In the lab, TiO2 (phase not stated) shows a band gap of 3.03 eV (300 K). Calculations on titanium(IV) oxide (space group P3121) with HSEsol yield a calculated energy band gap of 5.0 eV. Calculations on CsCl-type iron monoaluminide (ε_biax = +2% in the (110) plane, all other strains zero) with PBEsol yield a net magnetization of 0.4 μB per atom. With PBE, we obtain for Al8P7As (space group R3m) (+1.5% equibiaxial strain in (0001)) a volume per atom of 22 Å³/atom. Calculations on Mg2Cd2P2BrCl (space group C2) (+1.5% uniaxial strain along [010]) with PBE yield a lattice constant a of 13.45 angstrom, a b-axis length of 6.403 angstrom, a cell parameter along the c axis of 5.971 angstrom, a density of 3.226 g/cc, an average nearest-neighbour interatomic distance of 2.480 angstrom and a shortest Cl–X distance (X in the first shell) of 2.439 angstrom. Calculations on MgZnO2 (space group P-4m2) (+0.75% equibiaxial strain in (001)) with PBE yield a static dielectric constant ε0 of 8. Calculations on Sn2ZnH6 (space group I4/mmm) with PBEsol yield a DOS at the Fermi level of 0.123 states/eV per atom. Calculations on Ba2ZrSnO6 (space group P4/mmm) with SevenNet-0 (machine-learned potential) yield a B0 of 146 GPa. With PET-MAD-S 1.6 (machine-learned potential), we obtain for 27R-carborundum (under uniaxial strain of +1.6% in the [11-20] direction) a strain energy per atom of 3.429 meV/atom and a longitudinal stress in uniaxial tension (+) or compression (−) of 6.591 GPa. Calculations on InB7P8 (space group Pmm2) (P = 6 GPa) with PBE+D3(BJ) yield a calculated energy band gap of 0.0 eV. Calculations on MgZn2O3 (space group R3) (at 5 GPa) with PBEsol yield a conduction-band effective mass of 0.23 m_0. With PBEsol+D3, we obtain for K2CdF2Br2 (space group P4/mmm) (remark: doubtful: it includes the strain energy of another functional's geometry) a ΔEf of -2.1 eV per atom. Calculations on TiSiC2 (space group P3m1) (+2% equibiaxial strain in (0001)) with PBE yield a volume per atom of 12 Å³/atom. Calculations on AuVO2 (space group R-3m) (FM ordering) with PBEsol yield a net magnetization of 0.3 μB per atom. Calculations on NaCrO2 (space group C2/m) (+3% biaxial strain in the (001) plane, other dimensions held) with PBEsol yield a harmonic mean of the directional hole effective masses of 2.458 m_0, a largest local magnetic moment (spin contribution) of 2.736 μ_B, a strain energy per atom of 17.46 meV/atom and a mean in-plane normal stress in the tension-positive convention of 9.225 GPa. Calculations on HfVW (space group Imma) with r²SCAN yield a density of states within about 0.2 eV of the Fermi energy of 1.258 states/eV per atom. Calculations on Sc2InGaO6 (space group P-3m1) (-1% equibiaxial strain in (0001)) with r2SCAN0 yield a calculated minimum direct band gap of 5.056 eV. In experiments on unstrained Ta5Si3 (I4/mcm), the volume is 15.76 Å³/atom (diffraction). With PET-OMAD-S (machine-learned potential), we obtain for α-pentatantalum trisilicide (+2.4% equibiaxial strain in (001)) a volume per atom of 16 Å³/atom. Experiment gives unstrained BaCuF4 (Cmc21) a volume of 14.46 Å³/atom (diffraction). Calculations on BaCuF4 (space group Cmc21) (-3% uniaxial strain along [001]) with PET-OMAD-S (machine-learned potential) yield a volume per atom of 14 Å³/atom. Calculations on a nanosheet of ZrTiS6 (+3% equibiaxial in-plane strain) with HSE06 (remark: doubtful) yield an electron affinity (EA) of 4.8 eV. Calculations on SrPbTi2O6 (space group I4mm) (-2.25% strain along [001], no Poisson relaxation) with MACE-MPA-0 (machine-learned potential) yield a strain energy per atom of 2.070 meV/atom and a longitudinal stress in uniaxial tension (+) or compression (−) of -2.611 GPa. With PET-OMat-S (machine-learned potential), we obtain for InVCGe (space group R3m) a ΔEf of 0.7 eV per atom. Experimentally, NiSi (Pnma) has a volume of 12.09 Å³/atom (diffraction). Calculations on NiSi (space group Pmmn) with PBEsol yield a volume per atom of 11 Å³/atom. With HSE06@PBE, we obtain for a nanosheet of Zn2In2O5 an electron affinity (EA) of 6.5 eV. With PBE+D3(BJ), we obtain for W2Se3Te (space group P-3m1) (ordered P-3m1 structure with 5% unlike-atom pairs) an energy difference ΔE with respect to the P-3m1 arrangement having 20% dissimilar-atom pairs of 0.090 meV/atom. With PBEsol, we obtain for CaCdS2O8 (space group Amm2) (+2.4% strain along [100], no Poisson relaxation) a conduction-band effective mass of 0.52 m_0. With MACE-MPA-0 (machine-learned potential), we obtain for Pb3Zr2O7 (space group I4/mmm) a volume per atom of 16 Å³/atom. Experimentally, KMnF3 (Pm-3m) has a shear modulus of 30.96 GPa (perovskite, single crystal, 298 K, Hill average of single-crystal constants, ultrasonic pulse), an ordered moment of 5.1 μB (perovskite, for Mn, neutron diffraction), a Poisson's ratio of 0.294 (cubic perovskite, 298 K, Hill average of single-crystal elastic constants, ultrasonic pulse), a longitudinal speed of sound of 5.62 km/s (perovskite structure, polycrystal) and a transverse speed of sound of 3.014 km/s (cubic perovskite, 298 K, Hill average of single-crystal elastic constants, ultrasonic pulse). Calculations on cubic perovskite potassium trifluoromanganate with r²SCAN yield a Voigt–Reuss–Hill shear modulus of 32.37 GPa, an E_Hill of 84.53 GPa, a largest local magnetic moment (spin contribution) of 4.565 μ_B, a Voigt-Reuss-Hill Poisson ratio ν_VRH of 0.306, a longitudinal wave velocity of the polycrystalline aggregate of 5.795 km/s and an aggregate shear-wave velocity VS of 3.065 km/s. Experimentally, MnCr2S4 (Fd-3m) has an ordered moment of 4.7 μB (for Mn, at 4.2 K, by neutron diffraction). Calculations on thiospinel manganese thiochromite with PBE (remark: not the ground state) yield a harmonic mean of the directional hole effective masses of 2.370 m_0 and a largest local magnetic moment (spin contribution) of 3.985 μ_B. Calculations on Ge2Si (space group Imm2) with r²SCAN (remark: without LO-TO splitting) yield an ω_max(Γ) of 412 cm-1. With PBE, we obtain for BaLi2Se2 (space group I4/mmm) a harmonic mean of the directional hole effective masses of 0.562 m_0. With SevenNet-0 (machine-learned potential), we obtain for lanthanum orthoantimonate (space group Cmc21) a ΔEf of -2.4 eV per atom. Calculations on Li2HCl (space group R-3m) (under uniaxial strain of +2% in the [1-100] direction) with rev-vdW-DF2 yield a volume per atom of 13 Å³/atom.